DFT results

* WV2CN2 (Amm2), biaxial ε∥ = +1.5%, (001) plane: GGA-PBEsol atomic volume 9.3 Å³/atom
* NiCsCl3 (P6_3/mmc): MACE-MPA-0+D3(BJ) (machine-learned potential) enthalpy of formation -1.41 eV/atom
* brookite TiO2 (Pbca), +3% uniaxial strain along [010]: rigid-ion Morse (force field) atomic volume 11.0 Å³/atom [measured: unstrained TiO2 (Pbca): volume 10.72 Å³/atom (diffraction)]
* Cd4MgS4Se (I-4m2): PBE+D3+SOC (remark: doubtful: it includes the strain energy of another functional's geometry) enthalpy of formation -0.85 eV/atom
* NaLaTiNbO6 (F-43m): SevenNet-0 (machine-learned potential) lowest optical-branch frequency at the BZ center (negative for an imaginary mode) -180.0 cm⁻¹
* luzonite-type Ga3AlAs4: GGA-PBE hole effective mass (harmonic mean over directions) 0.087 m_0
* Ga2Cu3Ti3B (Amm2): GGA-PBE mean density of states in a window of roughly ±0.2 eV centred on EF 0.694 states/eV per atom
* AlGa3In3Sb7 (R3m), under uniaxial strain of -1% in the [0001] direction: CHGNet 0.3.0 (machine-learned potential) elastic strain energy 0.175 meV/atom, uniaxial stress (tension positive) -0.171 GPa
* TaTiCrN3 (P3m1): PET-OMat-S (machine-learned potential) lowest optical-branch frequency at the BZ center (negative for an imaginary mode) 68.19 cm⁻¹
* CaAg2GeO4 (I-42m), +2.4% uniaxial strain along [100], other dimensions held: GGA-PBEsol avg. NN distance rNN 1.977 Å, shortest Ge–neighbor distance in the first coordination shell 1.779 Å, maximum first-shell bond length around germanium 1.779 Å
* AlGaBN3 (P3m1), 8 GPa: GGA-PBE relative volume variation -3.460 %
* AlInSc2N4 (Cm): GGA-PBE hole effective mass (harmonic mean over directions) 0.494 m_0, polycrystalline shear modulus in the Voigt-Reuss-Hill approximation 122.1 GPa, Young's modulus E in the Hill approximation 302.4 GPa
* ZnCdSSe (P3m1), (11-20)-plane biaxial strain: +3%, cell clamped out of plane: GLLB-SC hole effective mass (harmonic mean over directions) 0.396 m_0
* V2Rb4O5 (P2_1/c): r²SCAN calculated lowest unoccupied minus highest occupied band energy on the Brillouin-zone sampling grid (can exceed the band gap, 0 if smaller than 0.1 eV) 0.54 eV
* Co3LuP2 (P6/mmm), lattice parameters set to HfCo3P2 values: GGA-PBE total magnetic moment per atom 0.00 Bohr magnetons per atom
* L12 PdFe3, spin-polarized, FM: r²SCAN mean density of states in a window of roughly ±0.4 eV centred on EF 0.891 states/eV per atom, spin polarisation of the electronic states near the Fermi level -71.40 %, maximum site-projected spin moment 3.040 μ_B
* Cr8Zn3CoO16 (C222): r²SCAN maximum site-projected spin moment 2.870 μ_B
* Zr3Fe4Sb2 (P-62m), at 6 GPa: GGA-PBEsol cell parameter a 6.480 Å, cell length c 3.897 Å, density 8.678 g/cm3, avg. NN distance rNN 2.458 Å, shortest Zr–neighbor distance in the first coordination shell 2.427 Å, maximum first-shell bond length around zirconium 2.427 Å
* WCu (P4/nmm): r²SCAN calculated bandgap 0.00 eV
* Fe3Pt2Ni3 (P4mm), -3% uniaxial strain along [110]: MACE-MPA-0 (machine-learned potential) atomic volume 12.6 Å³/atom
* In9Ni4La11 (Cmmm), applied [001]–[010] shear of +3.38%: GGA-PBEsol avg. NN distance rNN 2.974 Å, shortest In–neighbor distance in the first coordination shell 2.938 Å, maximum first-shell bond length around indium 3.782 Å
* NiAgCu2 (P21/m), -3% biaxial strain in the (010) plane: GGA-PBEsol (remark: doubtful) mean density of states in a window of roughly ±0.2 eV centred on EF 0.436 states/eV per atom
* MnLiC2O6 (R32): PBE+D2 total magnetic moment per atom 0.40 Bohr magnetons per atom
* Co2CaO4 (Pnma), under uniaxial strain of +0.5% in the [100] direction: GGA-PBEsol electron band mass 1.49 m_0
* PtW (Pmma), biaxial ε∥ = -1%, (100) plane: EAM (force field) elastic strain energy 3.018 meV/atom, mean in-plane stress (negative in compression) -2.920 GPa
* Ti3NbSe8 (P-4m2), 1 GPa: LDA (remark: doubtful) mean density of states in a window of roughly ±0.4 eV centred on EF 0.672 states/eV per atom, spin polarisation of the electronic states near the Fermi level 17.64 %
* SrCsCl3 (P1): PET-OMat-S (machine-learned potential) (remark: doubtful) enthalpy of formation -2.47 eV/atom
* W2MoSi6 (C222), +3% biaxial strain in the (001) plane: GGA-PBE (remark: without LO-TO splitting) highest optical phonon frequency at Γ 412 cm⁻¹
* Ga7Te10 (R32), at 6 GPa: r²SCAN electron band mass 0.33 m_0
* GaSc5N6 (P4/mmm), (001)-plane biaxial strain: +2%, cell clamped out of plane: GGA-PBEsol mean in-plane stress (negative in compression) 8.916 GPa
* MgZnO2 (P3m1): rigid-ion Morse (force field) atomic volume 11.8 Å³/atom
* NiCoRu2Si8 (Cm), under uniaxial strain of -1% in the [010] direction: GGA-PBEsol atomic volume 13.5 Å³/atom